{"formula": "Ba2N2F", "sg": "No. 15", "case": "-2% isotropic strain within the (001) plane", "xc": "DFT-PBEsol", "N(E) within ~0.2 eV of E_F [states/eV per atom]": 0.348, "mean biaxial stress (tension positive) [GPa]": -1.878}
{"formula": "C15 Cr2Ti", "case": "shear strain of +1.12% between the [001] and [110] directions", "xc": "TM", "N(E) within ~0.2 eV of E_F [states/eV per atom]": 0.525, "strain energy per atom [meV/atom]": 0.435, "shear stress σ_s [GPa]": 0.950}
{"formula": "AgPd3", "sg": "No. 25", "xc": "DFT (LDA)", "N(E) within ~0.2 eV of E_F [states/eV per atom]": 1.426, "mean carrier speed at the Fermi energy [10⁵ m/s]": 2.458}
{"formula": "tetrataenite (FeNi)", "experiment": "FeNi (alloy, Fm-3m): ordered moment 2.6 μB (for Fe, neutron diffuse scattering)", "xc": "TPSS", "N(E) within ~0.2 eV of E_F [states/eV per atom]": 0.602, "mean carrier speed at the Fermi energy [10⁵ m/s]": 4.755, "degree of spin polarisation around E_F [%]": -43.74, "largest local spin magnetic moment μ_spin [μB]": 2.636}
{"formula": "Al4Pt3Co", "sg": "No. 146", "xc": "r2SCAN-L", "N(E) within ~0.2 eV of E_F [states/eV per atom]": 0.609}
{"formula": "Cu2AgI4", "sg": "No. 111", "case": "-1.2% isotropic strain within the (001) plane", "xc": "r2SCAN+SOC", "remark": "doubtful: the average over energy may be far from the value at the Fermi level itself, and can even change the other way", "N(E) within ~0.2 eV of E_F [states/eV per atom]": 0.655}
{"formula": "CdY2Ag", "sg": "P4/mmm", "xc": "SG4", "N(E) within ~0.2 eV of E_F [states/eV per atom]": 0.973, "mean carrier speed at the Fermi energy [10⁵ m/s]": 2.868}
{"formula": "VZr2Ta2N5", "sg": "No. 187", "case": "keeping the Ta2Nb2VN5 lattice", "xc": "DFT-PBEsol", "N(E) within ~0.2 eV of E_F [states/eV per atom]": 0.363}